Computed values

Within rVV10, C$_{34}$H$_{22}$S$_4$ (C2/m) (under 1.5 GPa) is found to have a directionally averaged hole effective mass (harmonic mean) of 0.936 m_e.

Within HSE06, ZrGeO4 (P4/nbm) is found to have a mean atomic volume of 10.2 Å³ per atom. Measurements on ZrGeO4 (I41/a) find a volume of 10.41 Å³/atom (diffraction).

Within HSE06+BSE, PbLa$_2$O$_4$ (Fd-3m) (remark: doubtful) is found to have a binding energy E$_{bind}$ of the lowest momentum-direct exciton of 0.513 eV, an E$_X$ (lowest bright state) of 3.576 eV and a refractive index at λ = 589 nm from the Bethe–Salpeter equation of 2.303.

AgIn$_8$Bi$_2$ (C2/m) ((100) in-plane biaxial strain of -2.4%) was studied in PBEsol, where its a equals 17.18 angstrom, its lattice parameter b equals 4.958 angstrom, its lattice parameter c equals 6.770 angstrom, its D$_{calc}$ equals 8.430 g cm⁻³, its average nearest-neighbour interatomic distance equals 3.042 angstrom and its d$_{min}$(Bi–first shell) equals 3.180 angstrom.

CrFe$_2$Ni$_5$ (I4/mmm) ((001) in-plane biaxial strain of -1%) was studied in optB86b-vdW (remark: doubtful), where its DOS near E$_F$ (about ±0.2 eV) equals 0.946 states/eV per atom, its spin polarization P close to the Fermi level equals -60.41 % and its largest on-site spin moment equals 2.459 μ_B.

Within r2SCAN, Y$_2$Pt$_2$Co (Immm) (under 15 GPa) is found to have a DOS near E$_F$ (about ±0.2 eV) of 0.742 states/eV per atom.

CuMnO$_2$ (P-1) ((001) in-plane biaxial strain of +2%) was studied in r2SCAN (remark: doubtful), where its E(ε) − E(0) equals 5.263 meV atom⁻¹.

Within PBEsol, UPtIn (P-62m) ((10-10) plane strained biaxially by +4.5%, remaining dimensions unchanged) is found to have an average nearest-neighbour interatomic distance of 2.900 angstrom, a d$_{min}$(U–first shell) of 3.043 angstrom and a distance from uranium to the furthest atom in its first coordination sphere of 3.465 angstrom.